SnGe₂Se₃ (P4/mmm, No. 123) by r²SCAN => lattice constant a 4.079 Å, length of lattice vector c 17.29 Å, calculated density 5.782 g/cc, mean nearest-neighbour (NN) spacing 2.820 Å
PbSiCl6 (C2) by PBE+D3(BJ) => lattice constant a 6.685 Å, unit-cell parameter b 11.99 Å, length of lattice vector c 6.089 Å, calculated density 3.317 g/cc, mean nearest-neighbour (NN) spacing 2.312 Å, ∠(a, c) of the conventional cell 113.2 °
Hf₂TiVO₈ (Cm, No. 8) by GGA-PBEsol => lattice constant a 12.76 Å, unit-cell parameter b 3.853 Å, length of lattice vector c 6.666 Å, calculated density 6.186 g/cc, mean nearest-neighbour (NN) spacing 1.887 Å, ∠(a, c) of the conventional cell 107.0 °
Co₂NbOsO₇ (Cc, No. 9) by PBE+U => lattice constant a 10.46 Å, unit-cell parameter b 10.59 Å, length of lattice vector c 7.128 Å, ∠(a, c) of the conventional cell 132.9 °
Er2Co3Si5 (Ibam) by GGA-PBE => lattice constant a 9.472 Å, unit-cell parameter b 11.27 Å, length of lattice vector c 5.490 Å
spinel CoNi₂S₄ by GGA-PBEsol => lattice constant a 9.240 Å, calculated density 5.128 g/cc, mean nearest-neighbour (NN) spacing 2.144 Å, shortest bond length from Co to its first coordination sphere 2.100 Å, longest center-to-vertex distance in the Co coordination polyhedron 2.100 Å [lab value: a = 9.424 Å (X-ray and neutron powder diffraction)]
B1 PbTe by GGA-PBE => lattice constant a 6.569 Å, calculated density 7.845 g/cc, mean nearest-neighbour (NN) spacing 3.285 Å, shortest bond length from Te to its first coordination sphere 3.285 Å, longest center-to-vertex distance in the Te coordination polyhedron 3.285 Å [lab value: a = 6.452 Å (cubic, 298 K), density = 8.2459 g/cm³ (altaite, 298 K, X-ray)]
ScN (Fm-3m, No. 225) by DFT-LDA => lattice constant a 4.428 Å, calculated density 4.511 g/cc, mean nearest-neighbour (NN) spacing 2.214 Å, shortest bond length from N to its first coordination sphere 2.214 Å, longest center-to-vertex distance in the N coordination polyhedron 2.214 Å [lab value: a = 4.5 Å (diffraction), density = 4.21 g/cm³ (cubic, theoretical (fully dense) density)]
Li₄Cr₅O₁₂ (P-3, No. 147) by PBE+U => lattice constant a 5.044 Å, length of lattice vector c 9.241 Å
TaVN₂ (Imm2, No. 44) by GGA-PBE => lattice constant a 2.875 Å, unit-cell parameter b 5.551 Å, length of lattice vector c 4.940 Å, calculated density 10.95 g/cc, mean nearest-neighbour (NN) spacing 2.140 Å
SnHgSe₂ (Cm, No. 8), +1% biaxial strain parallel to (001) by PBE+D3(BJ) => lattice constant a 11.86 Å, unit-cell parameter b 4.159 Å, length of lattice vector c 4.534 Å, calculated density 7.559 g/cc, mean nearest-neighbour (NN) spacing 2.674 Å, shortest bond length from Sn to its first coordination sphere 2.631 Å
ordered GaTe₀.₅Se₀.₅ (P6₃mc, No. 186), -1.5% biaxial strain parallel to (0001) by PBE+D3(BJ) => lattice constant a 3.875 Å, length of lattice vector c 16.40 Å, calculated density 5.390 g/cc, mean nearest-neighbour (NN) spacing 2.502 Å, shortest bond length from Se to its first coordination sphere 2.511 Å, longest center-to-vertex distance in the Se coordination polyhedron 2.511 Å
MnO (I-4m2) by DFT-LDA => lattice constant a 3.270 Å, length of lattice vector c 4.226 Å, calculated density 5.214 g/cc, mean nearest-neighbour (NN) spacing 1.947 Å, shortest bond length from O to its first coordination sphere 1.947 Å, longest center-to-vertex distance in the O coordination polyhedron 1.947 Å [lab value: MnO (Fm-3m): density = 5.4 g/cm³ (given as specific gravity)]
CaCoO2 (P4/mmm) by GGA-PBE => lattice constant a 3.803 Å, length of lattice vector c 3.243 Å, calculated density 4.638 g/cc, mean nearest-neighbour (NN) spacing 2.051 Å, shortest bond length from O to its first coordination sphere 1.901 Å, longest center-to-vertex distance in the O coordination polyhedron 1.901 Å
Zn₃GeO₄ (R3m, No. 160), -1% biaxial strain parallel to (0001) by rev-vdW-DF2 => lattice constant a 3.335 Å, length of lattice vector c 30.95 Å, calculated density 5.560 g/cc, mean nearest-neighbour (NN) spacing 1.989 Å, shortest bond length from O to its first coordination sphere 1.955 Å, longest center-to-vertex distance in the O coordination polyhedron 2.029 Å
HfTiO4 (P21/c), -2% uniaxial strain along [100] by GGA-PBEsol => lattice constant a 5.486 Å, unit-cell parameter b 4.789 Å, length of lattice vector c 5.579 Å, calculated density 7.116 g/cc, mean nearest-neighbour (NN) spacing 1.965 Å, shortest bond length from O to its first coordination sphere 1.929 Å [lab value: unstrained HfTiO4 (Pbcn): density = 7.21 g/cm³]
InAlPSb (R3m, No. 160), +1.5% biaxial strain parallel to (0001) by GGA-PBE => lattice constant a 4.323 Å, length of lattice vector c 21.13 Å, calculated density 4.290 g/cc, mean nearest-neighbour (NN) spacing 2.599 Å, shortest bond length from P to its first coordination sphere 2.571 Å, longest center-to-vertex distance in the P coordination polyhedron 2.579 Å
hcp Cd (P63/mmc), at 4 GPa by GGA-PBEsol => lattice constant a 2.931 Å, length of lattice vector c 5.302 Å, calculated density 9.461 g/cc, mean nearest-neighbour (NN) spacing 2.931 Å, shortest bond length from Cd to its first coordination sphere 2.931 Å, longest center-to-vertex distance in the Cd coordination polyhedron 3.145 Å [lab value: Cd (P63/mmc) at ambient pressure: a = 2.979, c = 5.618 Å; Cd (hcp, P63/mmc) at ambient pressure: density = 8.65 g/cm³ (293 K)]
IrNi₇Ge₂Si₆ (Pm, No. 6) by GGA-PBE => lattice constant a 5.278 Å, unit-cell parameter b 3.397 Å, length of lattice vector c 11.53 Å, calculated density 7.367 g/cc, mean nearest-neighbour (NN) spacing 2.319 Å, ∠(a, c) of the conventional cell 90.23 °
As₂OSe₂ (P4/nmm, No. 129) by PBE+D3(BJ) => lattice constant a 3.689 Å, length of lattice vector c 13.59 Å, calculated density 5.814 g/cc, mean nearest-neighbour (NN) spacing 2.351 Å
ZrWO₅ (I4mm, No. 107), P = 10 GPa by GGA-PBEsol => lattice constant a 5.333 Å, calculated density 4.867 g/cc, mean nearest-neighbour (NN) spacing 1.835 Å, shortest bond length from O to its first coordination sphere 1.765 Å, longest center-to-vertex distance in the O coordination polyhedron 1.987 Å, relative change in volume ΔV/V0 -11.18 %
Ta₂Nb₂CN₃ (I4/mmm, No. 139), P = 7.5 GPa by r²SCAN => lattice constant a 4.390 Å, length of lattice vector c 8.802 Å, calculated density 11.78 g/cc, mean nearest-neighbour (NN) spacing 2.178 Å, shortest bond length from Ta to its first coordination sphere 2.195 Å, longest center-to-vertex distance in the Ta coordination polyhedron 2.201 Å
SiO2 (P6422) by GGA-PBEsol => lattice constant a 5.086 Å, length of lattice vector c 5.566 Å, calculated density 2.400 g/cc, mean nearest-neighbour (NN) spacing 1.617 Å, shortest bond length from Si to its first coordination sphere 1.617 Å, longest center-to-vertex distance in the Si coordination polyhedron 1.617 Å [lab value: a = 5.01, c = 5.446 Å (β-quartz), density = 2.533 g/cm³ (β-quartz, high-temperature phase)]
TiSiO4 (P-4m2), at 5 GPa by GGA-PBEsol => lattice constant a 3.176 Å, calculated density 4.290 g/cc, mean nearest-neighbour (NN) spacing 1.777 Å, mean distance between the titanium site and the 4 closest atoms 1.813 Å
Ag₅CuSn₂ (Pmm2, No. 25), -3% biaxial strain parallel to (010) by GGA-PBE => lattice constant a 4.672 Å, unit-cell parameter b 6.230 Å, length of lattice vector c 5.058 Å, calculated density 9.477 g/cc, mean nearest-neighbour (NN) spacing 2.892 Å, shortest bond length from Cu to its first coordination sphere 2.855 Å
Sr2ZrSnO6 (I4/m), +0.8% uniaxial strain along [001] by GGA-PBEsol => lattice constant a 5.707 Å, length of lattice vector c 8.324 Å, calculated density 5.894 g/cc, mean nearest-neighbour (NN) spacing 2.173 Å, shortest bond length from Sn to its first coordination sphere 2.058 Å, longest center-to-vertex distance in the Sn coordination polyhedron 2.076 Å
Li₄NbO₄ (I4/m, No. 87) by GGA-PBE => lattice constant a 7.702 Å, length of lattice vector c 3.293 Å, calculated density 3.139 g/cc, mean nearest-neighbour (NN) spacing 1.944 Å
NbPBr (P-6m2, No. 187) by PBE+D3(BJ) => lattice constant a 3.360 Å, length of lattice vector c 24.16 Å, calculated density 5.729 g/cc, mean nearest-neighbour (NN) spacing 2.552 Å
beta-NiAs₂, -0.8% biaxial strain parallel to (001) by r²SCAN => lattice constant a 4.711 Å, unit-cell parameter b 5.723 Å, length of lattice vector c 3.584 Å, calculated density 7.168 g/cc, mean nearest-neighbour (NN) spacing 2.333 Å, shortest bond length from As to its first coordination sphere 2.333 Å [lab value: NiAs2 (Pnnm): a = 4.758, b = 5.795, c = 3.545 Å (powder, on the paper's own axes); unstrained NiAs2 (rammelsbergite, Pnnm): density = 7.1 g/cm³]
SnZnTe₂ (R-3m, No. 166) by GGA-PBE => lattice constant a 4.294 Å, length of lattice vector c 21.11 Å, calculated density 6.492 g/cc, mean nearest-neighbour (NN) spacing 2.989 Å
KAsO2 (Pbcm), +2% biaxial strain in the (100) plane by GGA-PBEsol => lattice constant a 7.106 Å, unit-cell parameter b 7.536 Å, length of lattice vector c 5.526 Å, calculated density 3.277 g/cc, mean nearest-neighbour (NN) spacing 1.994 Å, shortest bond length from As to its first coordination sphere 1.712 Å [lab value: KAsO2 (Pbcm): a = 7.151, b = 7.48, c = 5.392 Å (crystal structure determination, on the paper's own axes)]
LaAlO3 (Imma), -2% biaxial strain in the (001) plane by GGA-PBEsol => lattice constant a 5.238 Å, unit-cell parameter b 7.397 Å, length of lattice vector c 5.432 Å, calculated density 6.750 g/cc, mean nearest-neighbour (NN) spacing 1.997 Å, shortest bond length from La to its first coordination sphere 2.466 Å [lab value: unstrained LaAlO3 (rhombohedral perovskite, R-3c): density = 6.51 g/cm³]